Computed values

compound & symmetry & system & experiment & functional & remark & result \\
\hline
intermetallic Pa3Ni2 & R-3, no. 148 & - & - & r2SCAN & - & B0 116 GPa \\
Hg2Ni3F12 & R-3 & element: Ni & - & PBEsol+U+V (U and V by linear response) & - & PBEsol+U+V max. site moment 1.74 Bohr magnetons \\
ThRhGe & I41md & - & - & r2SCAN & - & density ρ 10.49 g/cm^3; energy above the convex hull of competing phases 12 meV/atom; atomisation energy per atom 6.05 eV atom⁻¹; total density of states (TDOS) at EF 0.67 per eV per atom \\
Na2AuAs (sodium gold arsenide) & Cmcm, no. 63 & - & - & the RPA on formation and cohesion (on PBEsol's orbitals) & - & formation energy from exact exchange plus RPA correlation (EXX+RPA) -0.53 eV atom⁻¹; cohesive energy E_coh from ACFDT-RPA 2.54 eV atom⁻¹ \\
HfMnSb2 & P-3m1 & - & - & r2SCAN+rVV10 & - & magnetic moment per atom 1.05 μ_B/atom \\
Cs2Ag2F9 & I-42m & - & - & r2SCAN & - & computed bandgap energy 1.06 eV \\
Rb2CaCrF6 & I41md & - & - & r2SCAN+U & - & magnetic moment per atom 0.40 μ_B/atom \\
intermetallic GdPd6Ag & P4/mmm, no. 123 & - & - & r2SCAN & the magnetic order is undecided & magnetic moment per atom 0.88 μ_B/atom \\
NaSbS2 & Pc, no. 7 & gap: HSE06, wavelength: 589, thickness: 500 & - & r2SCAN with independent particles and HSE06's gap & - & independent-particle electronic dielectric constant 8.33 \\
AgBi2Se3Cl & P21/m, no. 11 & - & - & PBE & - & density ρ 7.11 g/cm^3; energy above the convex hull of competing phases 21 meV/atom; atomisation energy per atom 2.85 eV atom⁻¹ \\
Pd5Cl14 (palladium chloride) & C2/m, no. 12 & gap: HSE06, wavelength: 589, thickness: 500 & - & r2SCAN+rVV10 with independent particles and HSE06's gap, at long wavelengths & - & long-wavelength refractive index (IPA) 3.33; static birefringence Δn (IPA) 1.598 \\
RbSmO2 (rubidium samarium oxide) & R-3m, no. 166 & - & - & HSE06 & 4f levels left out & computed bandgap energy 4.93 eV \\
CdFeO3 (cadmium iron oxide) & Cm, no. 8 & - & - & r2SCAN & - & density ρ 6.85 g/cm^3; atomisation energy per atom 4.19 eV atom⁻¹ \\
A7 P & - & - & P (red): formation enthalpy = -17.6 kJ/mol (298.15 K) & PBE & - & E_f 0.04 eV atom⁻¹ \\
PbCoF6 (lead cobalt fluoride) & R-3, no. 148 & - & - & r2SCAN+U & - & average volume per atom 13.9 Å3/atom \\
intermetallic ThMnNi4 & Cccm, no. 66 & - & - & r2SCAN & - & average volume per atom 14.5 Å3/atom \\
NiF3 (nickel fluoride) & C2/c, no. 15 & - & - & r2SCAN+U & - & magnetic moment per atom 0.25 μ_B/atom \\
Co4ZnSi3 (cobalt zinc silicide) & R3, no. 146 & - & - & r2SCAN & - & E_f -0.34 eV atom⁻¹ \\
CrO2 (chromium oxide) & C2/m, no. 12 & - & CrO2 (P42/mnm): bulk modulus = 235 GPa (powder, high-pressure X-ray diffraction) & r2SCAN+U & - & B0 176 GPa \\
SbNH3Cl5 & P1, no. 1 & - & - & optB86b-vdW & - & average volume per atom 21.1 Å3/atom \\
MnCr2O2F4 & P42/mnm & - & - & r2SCAN+U+rVV10 & - & density ρ 4.42 g/cm^3 \\
LaSc2N3 (lanthanum scandium nitride) & P-3m1, no. 164 & - & - & r2SCAN & - & E_f -1.78 eV atom⁻¹ \\
intermetallic LaCo3Ga2 & P6/mmm, no. 191 & - & - & r2SCAN & - & E_f -0.23 eV atom⁻¹ \\
Tl2HgO2 & Pnnm & - & - & r2SCAN+rVV10 & - & magnetic moment per atom 0.00 μ_B/atom \\